* rhombohedral CdGa₄Bi₄S [R3m], (010) slab, 8.9 Å thick layer: r2SCAN+D4 E_vac − E_CBM 3.76 eV
* theta-Al2O3 [C2/m], Cd substituting for Al (4-fold site), 1 in 16: DD-RSH-CAM calculated widest band gap in the vicinity of the Fermi level 4.393 eV, calculated E_LUMO − E_HOMO 3.460 eV, cell spin magnetic moment 1 Bohr magnetons, highest spin moment of any atom 0.762 Bohr magnetons [experimental value: undoped Al2O3 (θ, C2/m): band gap 7.4 eV]
* monoclinic Sc₅TiAs₆ [C2/m], neutral V_{Sc} (site 2 of 3), relative to the pure elements, supercell of 36 atoms: r2SCAN+SOC (remark: doubtful: it includes the strain energy of another functional's geometry) E_f 4.48 eV
* zinc-blende BeSe: LAK calculated widest band gap in the vicinity of the Fermi level 3.502 eV, calculated E_LUMO − E_HOMO 3.502 eV [experimental value: band gap 4.3 eV (adamantine, 300 K)]
* Ti6Ge2Si [P31m], neutral Ge vacancy, 54-atom cell: r2SCAN average nearest-neighbor outward relaxation at the defect site -0.034 Å, maximum host-atom displacement 0.242 Å
* cubic V₆RhPt [Pm3̄]: LDA D(E) averaged from about 0.4 eV below to about 0.4 eV above E_F 1.155 states/eV per atom
* 1T-SiTe₂, Se_{Si}, x_Se = 5.56%: r2SCAN+D3(BJ) (remark: doubtful: the k-mesh, or the interpolation on it, may be too coarse) D(E) averaged from about 0.4 eV below to about 0.4 eV above E_F 0.352 states/eV per atom
* monoclinic Co₇Ga₃ [C2/m]: PBEsol D(E) averaged from about 0.2 eV below to about 0.2 eV above E_F 0.993 states/eV per atom, spin polarisation in the vicinity of the Fermi level -47.22 %, Hill-averaged shear modulus G_H 66.36 GPa, modulus of elasticity (Hill average) 179.8 GPa, highest spin moment of any atom 1.670 Bohr magnetons, Poisson's ratio (Voigt–Reuss–Hill average) 0.355
* cubic BaSrMg₄ [F4̄3m], neutral Hᵢ, relative to the pure elements, supercell of 24 atoms: LDA (remark: doubtful: it includes the strain energy of another functional's geometry) E_f -0.62 eV
* cubic NbMo₁₅ [Pm3̄m], neutral V_{Mo} (site 3 of 4), 32-atom supercell, Mo-rich conditions: PET-OMat-S (machine-learned potential) E_f 3.21 eV
* 2H-MoSe₂ [P6₃/mmc]: r2SCAN calculated widest band gap in the vicinity of the Fermi level 0.976 eV, calculated E_LUMO − E_HOMO 0.976 eV [experimental value: band gap 1.1 eV (n-type)]
* ZnCd3Si4As8 [C2]: r2SCAN mean atomic volume 23.3 Å^3/atom
* rhombohedral MgLa₂SnO₆ [R3̄], (112̄0) slab, 8.5 Å thick layer: HSE06 ionization energy 6.86 eV
* LiFeW2O8 [C2/c]: DD-PBE0 (remark: not the ground state) calculated widest band gap in the vicinity of the Fermi level 2.923 eV, calculated E_LUMO − E_HOMO 2.923 eV, highest spin moment of any atom 4.073 Bohr magnetons [experimental value: ordered moment 4.2 μB (for Fe, give or take 0.1, the amplitude of a nearly circular cycloid, at 5 K, by neutron diffraction, on a powder)]
* orthorhombic Cu₂GeTe₃ [Cmc2₁]: AM05 (remark: doubtful: it includes the strain energy of another functional's geometry) formation energy from the elements -0.01 eV per atom [experimental value: Cu2GeTe3 (phase not stated): formation enthalpy -92 kJ/mol, or -0.159 eV/atom (298 K, EMF)]
* HP2-SiS₂, Bi_{Si} (site 1 of 3), sublattice concentration 1/12: LAK (remark: doubtful) cell spin magnetic moment 0.333 Bohr magnetons, highest spin moment of any atom 0.086 Bohr magnetons
* orthorhombic perovskite ZnGeO₃, Mo_{Ge}, sublattice concentration 1/8: r2SCAN (remark: doubtful) calculated widest band gap in the vicinity of the Fermi level 1.863 eV
* monoclinic Rb₂H₂Te [C2/c], (010) slab, 11.8 Å thick layer: r2SCAN+D3(BJ)-ATM+SOC (remark: doubtful: it includes the strain energy of another functional's geometry) surface energy σ 0.25 J/m²
* tetragonal ZrFe₄Si₂ [P4₂/mnm], (001) slab, 7.3 Å thick layer: PBEsol calculated energy band gap 0.00 eV
* triclinic BaAs₂Te₂Se₆ [P1̄]: mBEEF calculated widest band gap in the vicinity of the Fermi level 0.701 eV, calculated E_LUMO − E_HOMO 0.701 eV
* tetragonal Fe₃Pd₅ [P4/mmm], (110) slab, 5.7 Å thick layer: PBEsol calculated energy band gap 0.00 eV
* α-V₂O₅ [Pmmn], Mg_{V}, x_Mg = 12.5%: DSH (remark: doubtful: the cell's symmetry or starting geometry may have kept it from a lower structure) calculated widest band gap in the vicinity of the Fermi level 2.386 eV, calculated E_LUMO − E_HOMO 2.386 eV, cell spin magnetic moment 3 Bohr magnetons, highest spin moment of any atom 1.923 Bohr magnetons [experimental value: undoped V2O5 (Pmmn): band gap 2.17 eV]
* kesterite MgCu₂SnSe₄: HSE06 calculated E_LUMO − E_HOMO 1.096 eV
* rhombohedral Au₂Cu₃InSn₆ [R3̄], neutral In_{Au}, relative to the pure elements, supercell of 24 atoms: r2SCAN+SOC (remark: doubtful: it includes the strain energy of another functional's geometry) E_f 0.64 eV
* tetragonal ScSbO₄ [I4₁md], neutral V_{Sb}, relative to the pure elements, supercell of 24 atoms: PET-OMat-S (machine-learned potential) E_f 12.21 eV
* tetragonal PtNi₂CuAl₄ [P4mm]: HSE06 (remark: doubtful: it includes the strain energy of another functional's geometry) formation energy from the elements -0.69 eV per atom
* LaIrAl₃, (100)-oriented film, around 9 angstroms thick, outermost aluminum swapped out for germanium: HISS+SOC (remark: doubtful) D(E) averaged from about 0.2 eV below to about 0.2 eV above E_F 0.453 states/eV per atom
* tetragonal Nb₅VW₄ [P4/mmm], (110) slab, 9.0 Å thick layer: r2SCAN surface energy σ 2.73 J/m²
* Au3Cu [R-3m], (11-20) surface, 8.5 Å film: vdW-DF3-opt2 D(E) averaged from about 0.2 eV below to about 0.2 eV above E_F 0.331 states/eV per atom
* hexagonal Mo₄InGeC₂ [P6̄m2]: HSE06 calculated energy band gap 0.00 eV
* trigonal Ti₁₀Si₇ [P3̄1m], neutral Oᵢ, 34-atom supercell, Si-rich conditions: r2SCAN E_f -4.40 eV
* rhombohedral MgTiN₂ [R3̄m], (112̄0) slab, 13.5 Å thick layer: r2SCAN E_vac − E_CBM 3.26 eV